DFT-HSE06 gives Sr₂GeSe₄ (space group P2₁/m) a calculated least direct gap of 2.30 eV and a calculated band gap with spin-orbit coupling of 2.21 eV. Experiment gives Sr2GeSe4 (Ama2) a band gap of 2.0 eV (optical).

r2SCAN+rVV10 predicts that C10H26O6P2Sn (space group P-1) has a mean Bader charge (Sn) of 2.13 e, a mean Bader charge (H) of -0.03 e, a mean Bader charge (C) of 0.02 e, a mean Bader charge (P) of 3.66 e and a mean Bader charge (O) of -1.48 e.